{"formula": "Sc₂W₃O₁₂", "sg": "Ia-3d, No. 230", "xc": "DFT (r2SCAN)", "volume [Å³ per atom]": 17, "expt.": "Sc2W3O12 (Pbcn): volume = 17.89 Å³/atom (diffraction)"}
{"formula": "orthorhombic BaNi₂P₄", "xc": "DFT (r2SCAN)", "volume [Å³ per atom]": 18}